Calculated properties

LiBaAs (P-6m2) (at 1.5 GPa) was studied in DFT-PBEsol (remark: without LO-TO splitting), where its top optical phonon equals 383 cm⁻¹.
Within DFT-PBEsol, Ru2Al3 (I4/mmm) (remark: without LO-TO splitting) is found to have a top optical phonon of 409 cm⁻¹.
Measurements on unstrained Mg2Si (Fm-3m) find a highest zone-centre phonon of 266.9 cm⁻¹ (300 K, infrared-active TO mode). Mg2Si (Fm-3m) (-1.5% biaxial strain in the (001) plane) was studied in DFT (r2SCAN) (remark: without LO-TO splitting), where its top optical phonon equals 299 cm⁻¹.
In the lab, unstrained PbSe (NaCl type, Fm-3m) shows a zone-centre TO phonon of 44 cm⁻¹ (77 K). rock-salt PbSe (Fm-3m) (-2.4% biaxial strain in the (001) plane, other dimensions held) was studied in DFT-PBEsol (remark: without LO-TO splitting), where its top optical phonon equals 83 cm⁻¹.